First-principles data

At the PBEsol level, hexagonal nickel monoselenide shows a N(E) within ~0.2 eV of E<sub>F</sub> of 0.619 states/eV per atom, a G<sub>H</sub> of 30.17 GPa, a Hill-averaged Young's modulus of 84.37 GPa, a stiffness matrix element C11 of 188.7 GPa, a stiffness matrix element C12 of 130.6 GPa and a stiffness matrix element C13 of 100.6 GPa.
At the PBE+D3(BJ) level, B2NP (Amm2) shows a Debye temperature (elastic) of 831.1 K.
At the PET-OMAD-S (machine-learned potential) level, KInSe<sub>2</sub> (I4/mcm, #140) shows a stiffness matrix element C44 of 8.98 GPa, a ν<sub>H</sub> of 0.259, a speed of sound (longitudinal, polycrystalline) of 2.862 km/s, a transverse acoustic velocity v<sub>T</sub> in polycrystalline form of 1.632 km/s and a Debye temperature (elastic) of 178.6 K.
According to SevenNet-l3i5 (machine-learned potential), L12 PtCu<sub>3</sub> (+1.5% (111) biaxial strain, out-of-plane dimension fixed) has an energy relative to the unstrained structure of 6.681 meV atom⁻¹ and a ⟨σ<sub>∥</sub>⟩ (tension positive) of 5.271 GPa.
According to GFN1-xTB (tight binding), epsilon-dititanium nitride ((001) biaxial strain, ε = +3.6%) has a cell volume per atom of 12.8 Å3/atom. Experiment gives unstrained Ti2N (P42/mnm) a volume of 12.37 Å³/atom (diffraction).
At the PBEsol level, HfTi2C3 (P-3m1) shows a N(E) within ~0.2 eV of E<sub>F</sub> of 0.149 states/eV per atom, a G<sub>H</sub> of 184.1 GPa, a Hill-averaged Young's modulus of 446.1 GPa, a stiffness matrix element C11 of 498.1 GPa, a stiffness matrix element C12 of 131.7 GPa and a stiffness matrix element C13 of 144.2 GPa.
At the PET-OMAD-S (machine-learned potential) level, MoWC (Pmn2<sub>1</sub>, #31) shows a lowest Γ-point phonon frequency excluding acoustic modes (imaginary reported as negative) of 121.8 1/cm.
At the PBEsol level, ordered GaP<sub>0.5</sub>Sb<sub>0.5</sub> (P3m1, #156) (lattice parameters set to Ga<sub>2</sub>PAs values) shows a calculated E<sub>gap</sub> of 0.00 eV.
According to PET-OMAD-S (machine-learned potential), SrCaF4 (P4/mmm) has a transverse acoustic velocity v<sub>T</sub> in polycrystalline form of 3.152 km/s and a Debye temperature (elastic) of 428.5 K. Experimentally, Ca0.5Sr0.5F2 (alloy, Fm-3m) has a Debye temperature of 346 K (diffraction, X-ray Debye-Waller factor).
At the Tersoff (force field) level, zinc-blende beryllium monoxide shows a cell volume per atom of 7.4 Å3/atom. Measurements on BeO (P63mc) find a volume of 6.90 Å³/atom (diffraction).
At the GLLB-SC level, hexagonal trisodium antimonide shows an electron band mass of 0.15 mₑ.
At the PBEsol level, hcp zirconium shows a phonon-limited in-plane resistivity ρ<sub>ab</sub> at room temperature of 53.97 μΩ cm, a c-axis electron-phonon resistivity at room temperature of 43.94 μΩ cm, a λ<sub>e</sub>-ph of 0.733 and an average distance an electron travels between collisions at room temperature of 3.066 nm. As measured, it has a resistivity of 40 μΩ cm (α hcp), a resistivity of 42.4 μΩ cm (295 K) and an electron–phonon coupling constant of 0.41 (hcp).